Lattice constant c: calculated and measured

TaO2 (I41/a)
- calculated, HSE06 hybrid DFT: 5.916 Å
- calculated, r2SCAN meta-GGA: 5.946 Å
- experiment: 6.12 Å (diffraction)

CdTl2SiSe4 (I-42m)
- calculated, HSE06 hybrid DFT: 6.731 Å
- experiment: 6.646 Å (polycrystal, powder X-ray diffraction)

MgCo2 (P63/mmc)
- calculated, DFT (PBEsol): 7.752 Å
- experiment: 7.941 Å (powder X-ray diffraction)
- experiment: 7.954 Å (C14)

MgSiN2 (R-3m)
- calculated, DFT (PBE): 14.67 Å
- calculated, r2SCAN meta-GGA: 14.52 Å
- calculated, DFT (PBEsol): 14.57 Å
- experiment: 14.558 Å (powder)